{"formula": "manganese carbide Mn₅C₂", "sg": "C2/c", "xc": "r²SCAN", "bulk elastic modulus [GPa]": 139}
{"formula": "BaTi8O16", "sg": "C2/c", "xc": "r2SCAN+U", "bulk elastic modulus [GPa]": 134}
{"formula": "magnesium niobium oxide MgNb₃O₆", "sg": "P6₃22", "xc": "r²SCAN", "bulk elastic modulus [GPa]": 146}
{"formula": "Cr₄CH₂", "sg": "Pbam", "xc": "r²SCAN", "bulk elastic modulus [GPa]": 104}
{"formula": "MnFeAl₂ intermetallic", "sg": "I4/mmm", "xc": "PBEsol", "bulk elastic modulus [GPa]": 167}
{"formula": "CuInSiSe₄", "sg": "I4̄", "xc": "r²SCAN", "bulk elastic modulus [GPa]": 39}
{"formula": "Ru₃Ir intermetallic", "sg": "P6₃/mmc", "xc": "r²SCAN", "bulk elastic modulus [GPa]": 350}
{"formula": "copper(II) oxide (CuO)", "sg": "I4₁/acd", "xc": "r2SCAN+U", "bulk elastic modulus [GPa]": 167}
{"formula": "K₃CoSn₄ intermetallic", "sg": "Pmmn", "xc": "r²SCAN", "bulk elastic modulus [GPa]": 16}
{"formula": "GaV4S8", "sg": "F-43m", "xc": "PBEsol", "bulk elastic modulus [GPa]": 90, "expt.": "bulk modulus = 116.3 GPa (single crystal, 295 K, single-crystal synchrotron X-ray diffraction in a diamond anvil cell)"}
{"formula": "La2MoO6", "sg": "P-3m1", "xc": "r²SCAN", "bulk elastic modulus [GPa]": 172}
{"formula": "yttrium vanadium oxide Y₅V₂O₁₂", "sg": "P1̄", "xc": "r2SCAN+U", "bulk elastic modulus [GPa]": 159}
{"formula": "magnesium vanadium oxide Mg₇V₅O₁₂", "sg": "Cm", "xc": "r2SCAN+U", "bulk elastic modulus [GPa]": 174}
{"formula": "B1 thorium monoarsenide", "xc": "r2SCAN+rVV10", "bulk elastic modulus [GPa]": 109, "expt.": "bulk modulus = 118 GPa (high-pressure X-ray diffraction)"}
{"formula": "calcium manganese oxide CaMn₃O₄", "sg": "I4̄2m", "xc": "r²SCAN", "bulk elastic modulus [GPa]": 108}
{"formula": "CaAuOF", "sg": "R3m", "xc": "r²SCAN", "bulk elastic modulus [GPa]": 69}
{"formula": "MnGaAlTe4", "sg": "Pmn21", "xc": "r2SCAN+rVV10", "bulk elastic modulus [GPa]": 31}
{"formula": "Zn₁₀Fe₃P₁₁S₃₆", "sg": "P1", "xc": "r2SCAN+rVV10", "bulk elastic modulus [GPa]": 34}
{"formula": "niobium molybdenum arsenide NbMoAs₂", "sg": "P2₁/m", "xc": "r²SCAN", "bulk elastic modulus [GPa]": 159}
{"formula": "radium bismuth aluminum oxide Ra₂BiAlO₆", "sg": "Fm3̄m", "xc": "r²SCAN", "bulk elastic modulus [GPa]": 138}
{"formula": "lanthanum rhodium sulfide LaRhS₃", "sg": "Pnma", "xc": "r2SCAN+rVV10", "bulk elastic modulus [GPa]": 104}
{"formula": "Co₃Si₄O₁₀F₂", "sg": "P1̄", "xc": "r2SCAN+U+rVV10", "bulk elastic modulus [GPa]": 75}
{"formula": "GdHBr", "sg": "R3̄m", "xc": "r2SCAN+rVV10", "bulk elastic modulus [GPa]": 33}
{"formula": "ScBe₄C₂N", "sg": "R3̄m", "xc": "r²SCAN", "bulk elastic modulus [GPa]": 190}